First-principles data

crystal	space group	case	functional	remark	result	lab value
tetragonal Na₂CuOsO₆	I4/m	-	r2SCAN+U	-	ΔE_f -1.3 eV/atom	-
orthorhombic AgGaTeS	Pna2₁	temperature: 300	Boltzmann equation in PET-MAD, on a structure that the potential relaxed and DFT didn't	-	mean lattice thermal conductivity κ_L at 300 K (BTE, machine learning potential) 0.82 W/(m·K); BTE-calculated κ_latt in the direction of easiest heat flow at 300 K (ML interatomic potential) 1.00 W/(m·K); κ_L along the lowest-κ direction at 300 K (MLIP, BTE) 0.73 W/(m·K); ratio of largest to smallest principal lattice thermal conductivity at 300 K from the phonon Boltzmann equation with a machine-learnt potential 1.37; average lattice thermal conductivity without isotope scattering at 300 K from the Boltzmann transport equation with a machine-learned interatomic potential 0.83 W/(m·K); MLIP-BTE average phonon linewidth normalized by frequency at 300 K 3.51 %	-
cubic NaB₁₂	Fm3̄m	(111) slab	r²SCAN	-	E_surf 1.5 J/m²	-
rhombohedral K₄Sn₂Sb₂BrCl	R3m	(0001) slab	r2SCAN+rVV10	-	E_surf 0.5 J/m²	-
Bi2Hg3TaF12	P-1	-	r2SCAN+rVV10	-	minimum plasma energy over polarizations 0.00 eV; principal plasma energy ratio ħω_p,mid/ħω_p,max 0.45; solar absorption efficiency of a flat surface 60 %; visible light transmittance of a film 10 nm thick 79 %; localised surface plasmon Q factor (−ε_1/ε_2) for 633 nm light 0.00; optical reflectance for 633 nm light 43 %	-
rhombohedral CdGa₄As₄S	R3m	-	Boltzmann equation in the hybrid HSE06	-	HSE06 BTE fraction of phonon thermal conductivity arising from intermode tunneling at 300 K 0.62 %; max-to-min anisotropy ratio of the phonon thermal conductivity at 300 K from HSE06 BTE calculations 1.98; LTC in the most thermally resistive direction at 300 K from the phonon Boltzmann equation at the HSE06 level 10.29 W/(m·K); mean ratio of phonon linewidth to phonon frequency at 300 K from the Boltzmann equation with HSE06 force constants 0.68 %; HSE06 lattice thermal conductivity κ_lat at 300 K, averaged over x, y and z 17.0 W/(m·K)	-
orthorhombic Sc₂HfO₅	Cmcm	temperature: 300, grain: 20	Boltzmann equation in PET-MAD, on a structure that the potential relaxed and DFT didn't	-	direction-averaged κ_L for 20 nm grains at 300 K from the phonon BTE with an MLIP 4.06 W/(m·K)	-
trigonal Ni₂AlGe₂	P3m1	-	r2SCAN+rVV10	-	ρ_calc 7.05 g/cc; formation energy with respect to competing phases 119 meV atom⁻¹; cohesive energy 4.60 eV/atom; DOS at E_F 0.40 per eV per atom	-
NiSiO3	R-3	-	r2SCAN+U	without LO-TO splitting	highest Γ-point phonon frequency 795 cm^-1	-
monoclinic BaTiOF₄	Pc	-	r2SCANh	-	volume 14 Å3/atom	BaTiOF4 (Pbcm): volume = 14.02 Å³/atom (diffraction)
rhombohedral Li₂SnMoO₆	R3	-	r2SCAN+U	-	bulk modulus B_0 135 GPa	-
monoclinic TeSe₂	C2	-	r²SCAN	-	ρ_calc 5.10 g/cc; formation energy with respect to competing phases -3 meV atom⁻¹; cohesive energy 2.45 eV/atom	-